First-principles data

Crystal	Symmetry	System	Functional	Remark	Result	experiment
tetragonal MgInAlTe4	I-4, tetragonal	-	DFT (r2SCAN)	-	orientationally averaged effective hole mass (harmonic average) 0.359 mₑ	-
monoclinic AgSn2Br5	C2/c, monoclinic	-	DFT (r2SCAN)	-	electron effective mass m* 0.70 mₑ	-
Na3Ba2CaP2Bi	Amm2	-	MGGAC	doubtful	electron effective mass m* 0.45 mₑ	-
Mg3ZnTe4	Pmm2	-	DFT (PBEsol)	-	V/N 31.9 Å³ per atom	-
orthorhombic Ta2O5	Cmmm, orthorhombic	+1.2% equibiaxial strain in (100)	r2SCAN+rVV10	-	V/N 13.9 Å³ per atom	unstrained Ta2O5 (Pmmm): volume = 12.73 Å³/atom (diffraction)
rhombohedral V3Mo2	R-3m, rhombohedral	-1.5% axial strain in the [0001] direction	TM	-	V/N 14.1 Å³ per atom	-
trigonal Pd2Mg3	P-3m1, trigonal	-	HISS	-	DOS near EF (about ±0.2 eV) 0.310 states/eV per atom	-
tetragonal Zr3V3C5N	P4/mmm, tetragonal	-	HSE12	-	DOS near EF (about ±0.4 eV) 0.198 states/eV per atom; largest atomic spin magnetic moment 1.247 Bohr magnetons	-